Formula, Symmetry, System, Method, Remark, Result, experiment
triclinic Hf4CN2, P1, "25% unlike-species pairs, P1 ordering", optPBE-vdW, doubtful: it includes the strain energy of another functional's geometry, energy relative to the C2/m ordering -21.59 meV per atom, -
Pb3CdS4, Imma, -, MS0, doubtful: it includes the strain energy of another functional's geometry, energy relative to the P4/mmm ordering -12.53 meV per atom, -
orthorhombic HfBa2OS3, Immm, -, vdW-DF-cx, -, electron effective mass m* 0.54 m₀, -
LaSc2Si4, Immm, -1.5% biaxial strain in the (001) plane, MACE-MPA-0 (machine-learned potential), -, elastic strain energy 5.439 meV per atom; mean in-plane normal stress in the tension-positive convention -3.047 GPa, -
orthorhombic Ga6Co5Os, Immm, -, SOGGA, -, D(E) averaged from about 0.4 eV below to about 0.4 eV above E_F 0.487 states/eV per atom, -
orthorhombic HHgOF, Pmn2_1, -, SevenNet-0 (machine-learned potential), -, mean atomic volume 12.9 Å3/atom, HHgOF (P212121): volume = 12.59 Å³/atom (diffraction)
In5Ga3As5Sb3, R3m, -, r2SCAN meta-GGA, -, mean atomic volume 28.8 Å3/atom, -
tetragonal Ni2CeP2, I4/mmm, "(100) biaxial strain, ε = +1.6%", PET-OMat-S (machine-learned potential), -, elastic strain energy 5.166 meV per atom; mean in-plane normal stress in the tension-positive convention 3.525 GPa, -
monoclinic Ga6As3P2Sb, Cm, uniaxial strain ε = +3% along [001], PET-MAD-S 1.6 (machine-learned potential), -, elastic strain energy 7.455 meV per atom; σ_uniaxial (tensile > 0) 3.430 GPa, -
tetragonal GaTa2, I4/mmm, -, HSE06 hybrid DFT, -, calculated band gap E_g 0.00 eV, -
Pd3SnSSe4, P3m1, -, DFT-LDA, -, D(E) averaged from about 0.2 eV below to about 0.2 eV above E_F 0.423 states/eV per atom, -
rhombohedral AgRbF6, R-3, -, DFT (PBEsol), doubtful: two programs disagree under PBEsol, hole conductivity effective mass (directional harmonic mean) 4.733 m₀, -